DFT results

orthorhombic Si7C (No. 38), -2.4% isotropic strain within the (001) plane; r²SCAN; cell volume per atom: 16.9 A^3/atom
rhombohedral Os2CdZn4Ga (No. 166); PET-OMAD-S (machine-learned potential); cell volume per atom: 14.3 A^3/atom
tetragonal SrCaCu2O4 (No. 123); SevenNet-l3i5 (machine-learned potential); cell volume per atom: 12.8 A^3/atom
trigonal CdZnO2 (No. 156); GGA-PBE; cell volume per atom: 14.6 A^3/atom
orthorhombic TiSi (No. 65), P = 7.5 GPa; r²SCAN; cell volume per atom: 13.7 A^3/atom
orthorhombic Ti8CN3 (No. 21); PET-MAD-S 1.6 (machine-learned potential); cell volume per atom: 12.8 A^3/atom
cubic LiH (No. 225), [111] axis strained uniaxially by +1.6%; GGA-PBEsol; cell volume per atom: 8.0 A^3/atom; vs experimental value: unstrained LiH (Fm-3m): volume = 8.45 Å³/atom (diffraction)
tetragonal WO3 (P4/ncc), +3.6% biaxial strain in the (001) plane; GGA-PBEsol; cell volume per atom: 14.3 A^3/atom; vs experimental value: unstrained WO3 (P4/ncc): volume = 13.74 Å³/atom (diffraction)
SrAl2SnO6 (P4/mmm); GGA-PBE; cell volume per atom: 10.8 A^3/atom
dolomite-type CdMgC2O6; MACE-MPA-0 (machine-learned potential); cell volume per atom: 10.7 A^3/atom; vs experimental value: volume = 10.30 Å³/atom (diffraction)
cubic CaVO3 (Pm-3m), at 2.5 GPa; GGA-PBE; cell volume per atom: 10.9 A^3/atom
19H-SiC (No. 156), -1% isotropic strain within the (10-10) plane; GGA-PBE; cell volume per atom: 10.4 A^3/atom; vs experimental value: unstrained SiC (P3m1): volume = 10.34 Å³/atom (diffraction)
InGa5Al2P8 (Cm); GFN1-xTB (tight binding); cell volume per atom: 22.5 A^3/atom
orthorhombic IrSnO4 (No. 65); MACE-MPA-0 (machine-learned potential); cell volume per atom: 12.0 A^3/atom
Sc2Cd3Sb4 (P-43m), at 1 GPa; GGA-PBEsol (remark: doubtful); cell volume per atom: 30.5 A^3/atom
orthorhombic InAgO (No. 67), P = 6 GPa; PBE+D3(BJ); cell volume per atom: 16.6 A^3/atom
hexagonal MnSe (No. 194), [0001] axis strained uniaxially by -0.5%; GGA-PBEsol; cell volume per atom: 17.7 A^3/atom; vs experimental value: unstrained MnSe (P63mc): volume = 24.70 Å³/atom (diffraction)
SnSi2 (Fm-3m); PET-OMat-S (machine-learned potential); cell volume per atom: 23.9 A^3/atom
orthorhombic FeAlBO4 (No. 62); PBE+U; cell volume per atom: 9.3 A^3/atom
CuGaSTe (R3m), +2% uniaxial strain along [0001]; PET-MAD-S 1.6 (machine-learned potential); cell volume per atom: 23.2 A^3/atom
tetragonal Ba3SrZr2Nb2O12 (No. 107); GGA-PBEsol; cell volume per atom: 13.9 A^3/atom
defect chalcopyrite CdGa2S4 (No. 82); GGA-PBE; cell volume per atom: 23.6 A^3/atom; vs experimental value: volume = 22.37 Å³/atom (diffraction)
tetragonal SrTiO3 (No. 99), P = 20 GPa; LAK; cell volume per atom: 11.2 A^3/atom; vs experimental value: SrTiO3 (Pm-3m) at ambient pressure: volume = 11.85 Å³/atom (diffraction)
trigonal IrTe2 (No. 164), +0.75% isotropic strain within the (11-20) plane; PBE+D3(BJ); cell volume per atom: 23.9 A^3/atom; vs experimental value: unstrained IrTe2 (C2): volume = 23.77 Å³/atom (100 K, diffraction)